Pb2VO(AsO4)2 (P21/c): theory against experiment

Volume
- expt.: 13.39 Å³/atom (293 K, diffraction)
- calculated, r2SCAN+U: 13.37 Å³/atom